Simulation summary

## ClTl [No. 216]
GW (G0W0 from PBE) results
calculated E_gap: 5.19 eV
experimental value: ClTl (Pm-3m): band gap 3.2 eV (single crystal, luminescence excitation spectra)

## C5Ta3W2 [No. 139], -1.6% biaxial strain in the (001) plane
PBE results
strain component in the direction normal to (001): 0.634 %

## O5SnW [No. 6]
PBE results
remark: doubtful
CBM effective mass: 0.66 m0

## CaTiO2S [P4/mmm]
revPBE results
calculated E_gap: 0.91 eV

## InN2Sc [No. 123], -0.5% uniaxial strain along [110]
PET-MAD-S 1.6 (machine-learned potential) results
V/N: 12.0 A^3/atom

## GeO8Zr3 [No. 47], on the lattice of HfZr3O8
PBEsol results
calculated direct gap Eg,dir: 1.028 eV

## Mg2PdZn [No. 123]
MACE-MPA-0 (machine-learned potential) results
lowest q = 0 optical phonon frequency ν_opt (minus sign if imaginary): 40.52 cm^-1

## Ni [Fm-3m]
PBEsol results
V/N: 10.4 A^3/atom
experimental value: volume 10.94 Å³/atom (293 K, diffraction)

## C5Ta4Zr [No. 166], +3% biaxial strain in the (0001) plane
PET-OMAD-S (machine-learned potential) results
strain-induced change in total energy: 28.33 meV per atom
average of the two in-plane principal stresses (tension taken as positive): 13.52 GPa

## F4FeRb [No. 123], +1% biaxial strain in the (001) plane
r2SCAN results
remark: doubtful: the result may have an error that comes from the set-up or the analysis
maximum spin magnetic moment on a single atom: 3.939 μ_B

## AgBi2In [No. 71]
AM05 results
V/N: 27.5 A^3/atom

## TaMo3S6Se2 [Imm2], +1% uniaxial strain along [100]
PBE+D3(BJ) results
V/N: 18.3 A^3/atom